Calculated properties

- antifluorite Li2S in Fm-3m, at 5 GPa: PET-OMAD-S (machine-learned potential) (remark: without LO-TO splitting) highest phonon wavenumber at q = 0 (without LO–TO splitting) 436 cm⁻¹; vs experiment: Li2S (Fm-3m) at ambient pressure: highest zone-centre phonon 373 cm⁻¹ (powder, Raman spectroscopy)
- Cr3Si-type Nb₃Sb: PBEsol (remark: without LO-TO splitting) highest phonon wavenumber at q = 0 (without LO–TO splitting) 247 cm⁻¹; vs experiment: highest zone-centre phonon 264.6 cm⁻¹ (single crystal, 33 K, Raman scattering)